First-principles data

When Ba2TiPbO6 (Fm-3m) is calculated with WC (remark: without LO-TO splitting), the highest Γ-point phonon frequency is 740 cm⁻¹. When Mg2Zn3O5 (R-3m) (-1% uniaxial strain along [11-20]) is calculated with PET-OMAD-S (machine-learned potential), the average volume per atom is 10 Å3/atom. We ran HSE06@PBE on C (Fd-3m) (-1% uniaxial strain along [001]) and found that its theoretical lowest direct band-gap energy E_dir is 6.722 eV. Experimentally, unstrained C (diamond, Fd-3m) has a smallest direct gap of 7.35 eV. We ran PBE on WMoS2Te2 (P3m1) and found that its theoretical lowest direct band-gap energy E_dir is 1.351 eV. We ran PBE0@PBE on a 2D form of Pd2TeSeS2 (+1% biaxial strain in its plane) and found that its theoretical lowest direct band-gap energy E_dir is 2.982 eV. We ran LDA on TaZr3C4 (P-6m2) and found that its E_form is -0.6 eV/atom. When NbWMoSi6 (Fmm2) (+2.4% biaxial strain in the (001) plane) is calculated with PBE, the average volume per atom is 15 Å3/atom. When W4BSe (I-4m2) is calculated with PBE, the density ρ is 14.90 g/cc, the average nearest-neighbor distance ⟨d_NN⟩ is 2.315 angstrom, the unit-cell edge length a is 4.774 angstrom, the lattice parameter c is 8.070 angstrom and the average nearest-neighbor distance at the 6-coordinate Se site is 2.412 angstrom. When ilmenite-type MgSnO3 (R-3) (+0.75% uniaxial strain along [0001]) is calculated with rigid-ion Morse (force field), the average volume per atom is 12 Å3/atom. We ran PBEsol on Sr2HgB2O6 (R-3m) and found that its theoretical band-gap energy is 1.6 eV. We ran HSE06 on HfPtS4 (C2/m) and found that its theoretical lowest direct band-gap energy E_dir is 1.769 eV. We ran PBE on half-Heusler MgAuSn (F-43m) and found that its average volume per atom is 23 Å3/atom. Experimentally, MgAuSn (F-43m) has a volume of 21.95 Å³/atom (diffraction).